Calculated properties

formula, space group, case, functional, volume per atom [Å³ per atom], experiment
TaW7, C2/m, "biaxial ε∥ = -1.5%, (001) plane", PBE, 16.0, -
CdMg6O8Zn, P2/m, "biaxial ε∥ = +1%, (010) plane", PBEsol, 10.0, -
N2NbTa, Pmm2, at a pressure of 1.5 GPa, AM05, 10.6, -
Ge, Ia-3, -, PBEsol, 20.9, Ge (Fd-3m): volume = 22.63 Å³/atom (diffraction)
SeTeZn2, R3m, at a pressure of 3 GPa, Stillinger-Weber (force field), 24.8, -
C2HfN3Zr4, R-3m, under uniaxial strain of +3.6% in the [0001] direction, PET-OMat-S (machine-learned potential), 12.7, -
AgBiCuSn, P3m1, -, PBEsol, 21.7, -
SnGeSSe3, P3m1, -, PBE+D3(BJ), 23.1, -
Ga2SbBr, P-6m2, -, rev-vdW-DF2, 30.0, -
N2SnZn, P-4m2, -, PBE, 13.9, -
InBP2, P3m1, -, PET-MAD-S 1.6 (machine-learned potential), 18.1, -
γ-N4Si3, -, -, r²SCAN, 8.2, "N4Si3 (P63/m): volume = 10.40 Å³/atom (295 K, diffraction)"